{"formula": "Ruddlesden-Popper Sr₂TiO₄", "xc": "HSE06", "calculated band-gap energy [eV]": 3.6, "lab value": "band gap 3.25 eV (powder, photoelectrochemical photocurrent spectrum)"}
{"formula": "barium aluminum sulfide BaAl₄S₇", "sg": "#31", "xc": "HSE06", "calculated band-gap energy [eV]": 4.0}
{"formula": "wurtzite-derived Mg₂PN₃", "xc": "DD-RSH-CAM", "calculated band-gap energy [eV]": 6.0, "lab value": "band gap 5.3 eV (powder, N K-edge X-ray emission and absorption spectroscopy)"}
{"formula": "Zn₂InPN₄", "sg": "#31", "xc": "HSE06", "calculated band-gap energy [eV]": 2.9}